First-principles data

[PBE] tetragonal rutile VO2, antiferromagnetic order between adjacent (101) planes: mean atomic volume = 9.9 Å3/atom [measured: VO2 (P42/mnm): volume = 9.77 Å³/atom (diffraction)]
[PET-OMat-S (machine-learned potential)] InAg4Ge [#187]: mean atomic volume = 19.2 Å3/atom
[PET-OMAD-S (machine-learned potential)] TiIr2NbO8 [Cmmm]: mean atomic volume = 10.8 Å3/atom
[PBEsol] ordered PbCdS1.75Se0.25 [#8]: mean atomic volume = 28.3 Å3/atom
[MACE-MPA-0 (machine-learned potential)] δ-CuTi [#123]: mean atomic volume = 14.4 Å3/atom [measured: volume = 14.08 Å³/atom (diffraction)]
[MACE-MPA-0 (machine-learned potential)] Ti2SnPb3O9 [#123]: mean atomic volume = 13.0 Å3/atom
[LDA] ordered GaAs0.5Sb0.5 [#115]: mean atomic volume = 24.9 Å3/atom
[PBE+D3(BJ)] ordered W0.75Mo0.25S1.5Te0.5 [#6], (001) in-plane biaxial strain of -0.75%: mean atomic volume = 19.0 Å3/atom
[PBEsol] NaLaSn2O6 [I-42m], +2% biaxial strain in the (110) plane: mean atomic volume = 13.2 Å3/atom
[r²SCAN+rVV10] Ge2CO6 [C222]: mean atomic volume = 12.9 Å3/atom
[PET-OMAD-S (machine-learned potential)] SnZnN2 [#187]: mean atomic volume = 12.8 Å3/atom
[RPBE] B2 AuCd: mean atomic volume = 20.1 Å3/atom [measured: volume = 18.30 Å³/atom (diffraction)]
[PBE+U] InCoNa2F7 [#46]: mean atomic volume = 14.2 Å3/atom
[PBEsol] B20 RuSi: mean atomic volume = 13.1 Å3/atom
[PBE] NaRb3H4 [C2]: mean atomic volume = 24.2 Å3/atom
[PBE+U] MnZr2Na2F14 [#12]: mean atomic volume = 15.4 Å3/atom
[PBE] NbYBa2O6 [#225]: mean atomic volume = 15.5 Å3/atom [measured: volume = 14.99 Å³/atom (diffraction)]
[PET-OMat-S (machine-learned potential)] cubic TaKO3: mean atomic volume = 13.1 Å3/atom [measured: volume = 12.69 Å³/atom (298 K, diffraction)]
[PBE] ordered ZrSn0.5Si0.5O4 [#119], (001) in-plane biaxial strain of +2%: mean atomic volume = 12.8 Å3/atom
[PET-OMat-S (machine-learned potential)] C40 VSi2, uniaxial strain ∥ [11-20]: -1.5%: mean atomic volume = 12.7 Å3/atom [measured: unstrained VSi2 (P6422): volume = 12.82 Å³/atom (diffraction)]
[LDA] ZrSiTe [#129]: mean atomic volume = 20.6 Å3/atom [measured: volume = 21.58 Å³/atom (diffraction)]
[r²SCAN] HfSi5N8 [#82]: mean atomic volume = 10.4 Å3/atom
[MACE-MPA-0 (machine-learned potential)] NaLaZr2O6 [I-42m]: mean atomic volume = 14.0 Å3/atom
[PET-MAD-S 1.6 (machine-learned potential)] ordered PbS0.5Se0.25Te0.25 [#10], (001) in-plane biaxial strain of -1.5%: mean atomic volume = 29.1 Å3/atom